{"compound": "HgNb2O6", "space_group": "Pbcn, no. 60", "method": "r2SCAN+rVV10", "net moment [μB per atom]": 0.00}
{"compound": "BiPtAlSe4", "space_group": "P21/m, no. 11", "method": "r2SCAN+rVV10", "volume [Å³ per atom]": 26.7}
{"compound": "Cr2MoO6", "space_group": "Pbcn", "method": "DFT (r2SCAN)", "shear modulus [GPa]": 69, "Young's modulus [GPa]": 185}
{"compound": "Ru3Ir", "space_group": "R-3m, no. 166", "method": "DFT (r2SCAN)", "volume [Å³ per atom]": 13.7}
{"compound": "AlCr3S4", "space_group": "Pm-3m, no. 221", "method": "DFT (r2SCAN)", "volume [Å³ per atom]": 16.3}
{"compound": "beryllium fluoride", "space_group": "I-42d, no. 122", "method": "diffusion Monte Carlo on cohesion (with LDA's fixed nodes, against r2SCAN)", "correction by diffusion Monte Carlo to the cohesive energy [eV per atom]": -0.08}
{"compound": "AlMoSiO5", "space_group": "Pmc21, no. 26", "method": "hybrid DFT (HSE06)", "calculated least direct gap [eV]": 3.38}
{"compound": "LiSc2TaO6", "space_group": "Pmn21, no. 31", "method": "DFT (r2SCAN)", "density [g/cm³]": 5.35, "energy above competing phases [meV/atom]": 5, "cohesive energy [eV/atom]": 6.86}
{"compound": "rocksalt scandium arsenide", "observed": "volume 20.39 Å³/atom (diffraction)", "method": "r2SCAN+rVV10", "volume [Å³ per atom]": 20.3}
{"compound": "YCo3", "space_group": "R-3m", "method": "revTPSS", "energy of formation [eV per atom]": -0.11}
{"compound": "NbCr2C2(132) surface", "space_group": "Cmcm, no. 63", "method": "DFT (r2SCAN)", "work function [eV]": 3.86}
{"compound": "CaFe4Al6Si2", "space_group": "Immm, no. 71", "method": "DFT (r2SCAN)", "shear modulus [GPa]": 86, "Young's modulus [GPa]": 208}